Crystal	Space group	Functional	Calculated lowest direct bandgap [eV]	measured
delta-V2O5	C2/c	HSE06	2.691	V2O5 (Pmmn): smallest direct gap 2.3 eV (powder, diffuse reflectance)
monoclinic LaYO3 (lanthanum yttrium oxide)	C2/m, #12	HSE06@PBE	6.018	-